Simulation summary

r²SCAN run on YAlN2 (P3m1) finished: hole effective mass m_h* harmonically averaged over directions = 1.808 m_e
LDA run on Mg2 Se3 Te1 Zn2 (No. 156) finished: average electron effective mass = 0.11 m_e
LDA run on lanthanum arsenate (No. 141), at 8 GPa finished: cell length a = 7.157 Å, c-axis lattice parameter = 6.438 Å, mass density = 5.596 g/cm3, mean nearest-neighbour distance = 1.796 Å, dilatation ΔV/V = -5.249 %
PBEsol run on forsterite (Mg2SiO4) (Pnma), -1.5% uniaxial strain along [100] finished: hole effective mass m_h* harmonically averaged over directions = 2.056 m_e, strain energy = 1.361 meV per atom, longitudinal stress in uniaxial tension (+) or compression (−) = -2.561 GPa
MS2 run on Mg4 Mn1 O5 (No. 166) finished: highest spin moment of any atom = 4.482 μ_B
HSE06 run on Co1 La2 O6 Ru1 (No. 225) finished: highest spin moment of any atom = 2.648 μ_B
HSE06 run on Sr2CaF6 (Immm) finished: theoretical direct band gap = 9.251 eV
PBEsol run on As1 W1 (No. 186) (remark: doubtful) finished: average band velocity magnitude at E_F = 3.532 10⁵ m/s
vdW-DF-cx run on Au2 Hf2 N3 P1 Rb2 (No. 42) finished: mean atomic volume = 24.8 Å^3/atom
PBE+D3(BJ) run on S3 Se3 Te2 Zr4 (No. 6), on the lattice of Mo4S3Se3Te2 finished: density of states within about 0.4 eV of the Fermi energy = 0.694 states/eV per atom
MACE-MPA-0 (machine-learned potential) run on Mg3 O5 Zn2 (No. 139) finished: mean atomic volume = 9.9 Å^3/atom
r²SCAN run on RbGeI3 (Pm-3m), at 1.5 GPa finished: mean atomic volume = 39.1 Å^3/atom [experimental value: RbGeI3 (Pm-3m) at ambient pressure: volume = 43.07 Å³/atom (diffraction)]
optB88-vdW run on Au1 Br2 K1 (No. 164) (remark: without LO-TO splitting) finished: highest Γ-point phonon frequency = 148 cm⁻¹
revPBE run on Mg2LaTaO6 (R-3), +2% biaxial strain in the (0001) plane finished: average electron effective mass = 1.00 m_e
GW (G₀W₀@PBE) run on alpha-cesium tin bromide, -1.2% biaxial strain in the (111) plane finished: theoretical E_g = 0.76 eV
PBE run on body-centered cubic gold finished: modulus of elasticity (Hill average) = 55.23 GPa, Voigt-Reuss-Hill Poisson ratio ν_VRH = 0.431 [experimental value: Au (fcc, Fm-3m): Young's modulus = 78.5 GPa, Poisson's ratio = 0.42 (as drawn)]